Calculated properties

When purple plague (AuAl2) [Fm-3m] (-0.5% biaxial strain parallel to (111)) is calculated with HSEsol+SOC, the density of states within about 0.2 eV of the Fermi level is 0.254 states/eV per atom, the mean Fermi velocity is 11.64 10⁵ m/s, the energy relative to the unstrained cell is 0.299 meV/atom and the mean in-plane stress, positive in tension is -0.705 GPa.
When CsAgBr2 [P4/mmm] is calculated with DFT-PBEsol (remark: doubtful: the cell and its end members may not have kept one structure), the energy of mixing from AgBr and CsBr in the Fm-3m structure is 289.2 meV/atom.
When InPdRhY [F-43m] is calculated with DFT-HSE06, the volume is 18.6 Å³ per atom.
In the lab, Na2WO4 (cubic spinel, Fd-3m) shows a highest zone-centre phonon of 930 cm⁻¹ (ceramic, Raman spectroscopy). We ran MACE-MPA-0 (machine-learned potential) on Na2WO4 (disodium tungstate) [I-42m] (remark: without LO-TO splitting) and found that its top optical phonon is 860 cm⁻¹.